Simulation summary

* LaScCu₂O₄ (space group P3̄m1): DFT-PBEsol (remark: without LO-TO splitting) highest phonon wavenumber at q = 0 (without LO–TO splitting) 718 cm^-1
* CsMnFeCl₆ (space group P3̄1m): MACE-MPA-0 (machine-learned potential) volume 33 Å^3/atom
* HfTiNi₄Si₄ (space group Cmmm): MACE-MPA-0 (machine-learned potential) B0 165 GPa
* MnCo₄Pd (space group P3m1): DFT-PBEsol (remark: doubtful) volume 11 Å^3/atom
* Y₃RuSn₃Ge₂ (space group P6̄2m), [11̄00] axis strained uniaxially by +0.75%: DFT-PBEsol volume 22 Å^3/atom
* In₂GaAl₂P₅ (space group I4̄m2): DFT-PBEsol (remark: without LO-TO splitting) highest phonon wavenumber at q = 0 (without LO–TO splitting) 434 cm^-1
* Sn5SSe3Te (space group R3m): DFT-PBEsol volume 27 Å^3/atom
* MgSc2Se4 (space group P-42m): MS-B86bl ΔEf -1.4 eV atom⁻¹
* GeBi₂Te₄ (space group I4̄m2): GFN1-xTB (tight binding) (remark: without LO-TO splitting) highest phonon wavenumber at q = 0 (without LO–TO splitting) 148 cm^-1 [measured: GeBi2Te4 (R-3m): highest zone-centre phonon 152 cm⁻¹ (single crystal, 300 K, Raman scattering)]
* L12 FePd3 (space group Pm-3m), -1.6% uniaxial strain along [110]: HISS (remark: doubtful: the cells may be in different spin or electronic states, so their differences needn't come from the stated change) D(E) averaged from about 0.2 eV below to about 0.2 eV above EF 0.421 states/eV per atom, spin polarization ratio near the Fermi energy -53.91 %, maximum local spin moment 3.643 Bohr magnetons, strain energy -60.94 meV/atom, uniaxial stress (+ tensile, − compressive) -2.316 GPa [measured: unstrained FePd3 (Cu3Au type, Pm-3m): ordered moment 3.1 μB (for Fe, atomically ordered, neutron diffraction)]
* In₂Te (space group Cmcm), external pressure of 1 GPa: DFT (LDA) theoretical band-gap energy 0.0 eV
* Fe₄Co₃MnB₄ (space group Amm2): PET-OMat-S (machine-learned potential) B0 232 GPa
* Cd₂Zn₄SeTe₅ (space group P3m1): DFT (LDA) (remark: doubtful: the gap is so narrow that the bands may be inverted) conduction-band effective mass 0.06 m_e
* gamma-selenium dioxide, [001]–[100] shear strain: +1.8%: rev-vdW-DF2 reciprocal of the direction-averaged inverse hole effective mass 2.769 m_e, strain energy 0.105 meV/atom, shear stress σs 0.134 GPa
* Cd₅S₂SeTe₂ (space group I4mm): DFT-r2SCAN D(E) averaged from about 0.2 eV below to about 0.2 eV above EF 0.138 states/eV per atom
* Nd3FeSn (space group Pm-3m): PBEsol+DMFT largest lasting magnetic moment of any d shell in the paramagnetic regime 0.185 Bohr magnetons, largest equal-time local magnetic moment of any d shell 1.628 Bohr magnetons, quasiparticle mass renormalization 1.121
* SrMoFeP₂ (space group I4̄m2), parallel (FM) spin order: DFT (LDA) volume 17 Å^3/atom
* Li₃SbO₄ (lithium orthoantimonate) (space group I4/mmm): DFT-PBEsol theoretical smallest direct gap 2.306 eV
* RbInAs (space group C2/m): MACE-MPA-0 (machine-learned potential) (remark: without LO-TO splitting) highest phonon wavenumber at q = 0 (without LO–TO splitting) 160 cm^-1
* YbCoIn₂ (space group Cmcm): DFT-PBEsol ΔEf -0.3 eV atom⁻¹
* Mg₃Cd₄Se₇ (space group R3m): HLE16 theoretical smallest direct gap 2.184 eV
* MoCo₄Cu (space group I422): DFT (LDA) (remark: doubtful: it includes the strain energy of another functional's geometry) ΔEf 0.5 eV atom⁻¹
* IrAgZnGa (space group F-43m): DFT-HSE06 theoretical band-gap energy 0.0 eV
* HfZr2S6 (space group P-31m): r2SCAN+D3(BJ) ΔEf -1.9 eV atom⁻¹
* YCo₂Al₂ (space group I4/mmm): vdW-DF-cx D(E) averaged from about 0.2 eV below to about 0.2 eV above EF 0.849 states/eV per atom
* Ga4SnSb2Te (space group Fmm2), +0.8% biaxial strain in the (001) plane: DFT-PBEsol volume 29 Å^3/atom
* TiWAs₂ (space group Pmc2₁): DFT-r2SCAN volume 17 Å^3/atom
* HfZr₂S₅Te (space group P1), (001) plane strained biaxially by -1%: optPBE-vdW theoretical band-gap energy 0.6 eV
* InLaGe₂O₇ (space group C2/m): DFT-r2SCAN median of the energy distribution of optical transitions 10.05 eV
* tetragonal cesium superoxide (space group I4/mmm), (001) plane strained biaxially by +2.4%: DFT-r2SCAN out-of-plane strain normal to (001) -0.320 %
* chalcopyrite silver indium selenide, [001] axis strained uniaxially by +1.6%: SevenNet-l3i5 (machine-learned potential) strain energy 0.511 meV/atom, uniaxial stress (+ tensile, − compressive) 0.359 GPa
* Te₃As₄ (space group R3̄m), [0001] axis strained uniaxially by -3%: r2SCAN+D3(BJ) (remark: doubtful: the k-mesh, or the interpolation on it, may be too coarse) D(E) averaged from about 0.4 eV below to about 0.4 eV above EF 0.176 states/eV per atom